silver aluminum sulfide AgAlS₂ [Pna2₁], point defect Se_S (site 2 of 2), 1 out of 16
functional: r²SCAN
a-axis lattice constant: 6.628 Å
unit-cell edge length b: 8.028 Å
c-axis lattice parameter: 6.469 Å
mean dopant-site bond length (CN = 4): 2.524 Å
volume change per atom: 0.939 %

In2GaPAs2 [Pm], Ge substituting for As (site 4 of 4), 1 in 8
functional: r²SCAN
a-axis lattice constant: 7.175 Å
unit-cell edge length b: 4.152 Å
c-axis lattice parameter: 10.33 Å
mean dopant-site bond length (CN = 4): 2.587 Å
volume change per atom: -0.058 %

rubidium sodium manganese oxide Rb₂NaMnO₄ [P2₁/m]
functional: r²SCAN
a-axis lattice constant: 5.898 Å
unit-cell edge length b: 5.961 Å
c-axis lattice parameter: 7.869 Å
measured: a = 5.908, b = 5.982, c = 7.95 Å (on the paper's own axes)

manganese iron indium nitride Mn₂FeInN [P4/mmm]
functional: r²SCAN
a-axis lattice constant: 4.118 Å
c-axis lattice parameter: 3.803 Å

barium lutetium oxide Ba₂Lu₂O₅ [P4/mmm], point defect Cl_O (6-fold site), 1 out of 20
functional: r²SCAN
a-axis lattice constant: 4.330 Å
c-axis lattice parameter: 8.491 Å
mean dopant-site bond length (CN = 2): 2.491 Å
volume change per atom: 3.024 %

manganese rhodium selenide Mn₃Rh₂Se₈ [C2/m], point defect Ru_Rh, 1 out of 4
functional: r²SCAN
remark: not the ground state; doubtful
a-axis lattice constant: 12.55 Å
unit-cell edge length b: 7.301 Å
c-axis lattice parameter: 6.535 Å
mean dopant-site bond length (CN = 6): 2.508 Å
volume change per atom: -0.172 %

HfRh2Ga [I4/mmm]
functional: r²SCAN
a-axis lattice constant: 4.209 Å
c-axis lattice parameter: 6.899 Å

Mg2Si [P-62m]
functional: r²SCAN
a-axis lattice constant: 7.024 Å
c-axis lattice parameter: 4.098 Å

NpPd5Al2 [Fmmm]
functional: GGA-PBEsol
a-axis lattice constant: 5.826 Å
unit-cell edge length b: 5.828 Å
c-axis lattice parameter: 14.73 Å

Mg₃ZnSi₂O₈ [R-3m], point defect S_O (3-fold site), 1 out of 16
functional: r²SCAN
a-axis lattice constant: 5.852 Å
c-axis lattice parameter: 14.09 Å
⟨dNN⟩ at the dopant site: 2.043 Å
volume change per atom: 5.840 %

In₇P₃As₄ [R3], point defect Ge_As (site 2 of 2), 1 out of 8
functional: r²SCAN
a-axis lattice constant: 11.26 Å
c-axis lattice parameter: 10.44 Å
mean dopant-site bond length (CN = 4): 2.599 Å
volume change per atom: 0.102 %

Ba2Zn2PAsO [Cm]
functional: r²SCAN
a-axis lattice constant: 12.14 Å
unit-cell edge length b: 4.077 Å
c-axis lattice parameter: 7.426 Å

intermetallic ZrCoNiSn [F-43m], point defect Ir_Co, 1 out of 8
functional: r²SCAN
remark: doubtful: a missing or small moment may come from starting with too little spin, or none
a-axis lattice constant: 6.265 Å
mean dopant-site bond length (CN = 8): 2.767 Å

strontium copper manganese selenide SrCuMnSe₃ [P2₁/m]
functional: GGA-PBEsol
a-axis lattice constant: 7.781 Å
unit-cell edge length b: 3.912 Å
c-axis lattice parameter: 8.731 Å
ρ: 5.791 g/cc
mean NN distance: 2.559 Å
lattice angle β of the conventional cell: 107.1 deg

CsFeS2O8 [P-3], N substituting for O (2-fold site), 12.5% N
functional: r²SCAN
remark: not the ground state
a-axis lattice constant: 4.956 Å
c-axis lattice parameter: 8.702 Å
⟨dNN⟩ at the dopant site: 1.585 Å
volume change per atom: -0.173 %

SnS<sub>2</sub> [I4<sub>1</sub>/amd, tetragonal], substitutional rhenium on the tin site, site fraction 1/8
functional: r²SCAN
a-axis lattice constant: 7.358 Å
c-axis lattice parameter: 10.39 Å
mean dopant-site bond length (CN = 6): 2.429 Å
volume change per atom: -1.068 %